Computed values

crystal & space group & case & theory & remark & calculated band gap [eV] & experiment \\
\hline
hexagonal U$_{3}$O$_{8}$ & - & starting from the P$\bar{6}$2m structure & HSE06 & doubtful & 0.00 & U3O8 (Amm2): band gap 1.89 eV (film, UV-vis spectroscopy) \\
CuCdHgGaS4 & I-4 & - & GW (G0W0 from HSE06) & - & 1.45 & - \\